First-principles data

## cubic CaAu5 in No. 216
DFT (PBEsol) results
formation energy from the elements: -0.40 eV per atom

## cubic K5Na3S4 in No. 215
DFT (PBEsol) results
signed birefringence (n_ε − n_ω): 0.000

## purple plague (AuAl2) in Fm-3m
DFT (PBE) results
bulk modulus: 105 GPa

## cubic K3AuO in No. 221, -1% equibiaxial strain in (001)
PBEsol+D3 results
remark: doubtful
orientationally averaged effective hole mass (harmonic average): 1.775 m0

## tetragonal TaSiC2 in No. 115
DFT (PBEsol) results
formation energy from the elements: 0.04 eV per atom

## WC-type MoP
SevenNet-l3i5 (machine-learned potential) results
mean atomic volume: 14.6 Å^3/atom
experiment: volume 14.35 Å³/atom (diffraction)

## hexagonal TiMoAlC in No. 186
DFT-LDA results
DOS within ~0.2 eV of E_F: 0.428 states/eV per atom

## B3 BeSe
DFT (PBEsol) results
Poisson's ratio (Hill): 0.226
longitudinal acoustic velocity (polycrystalline average): 5.920 km s⁻¹
transverse sound velocity v_t of the polycrystalline aggregate: 3.524 km s⁻¹
θ_D from the mean sound velocity: 452.9 K